Simulation summary

r²SCAN gives fersmite (calcium metaniobate) a formation energy per atom of -3.14 eV per atom. In the lab, it shows a formation enthalpy of -3.068 eV/atom (powder, 298.15 K).

HSEsol gives SnGeTe2 [R3m] a formation energy per atom of -0.16 eV per atom.

r²SCAN+U gives Tl3MnO3 [P-1] a formation energy per atom of -1.14 eV per atom.

r²SCAN+rVV10 predicts that half-Heusler PbAuY has a formation energy per atom of -0.81 eV per atom.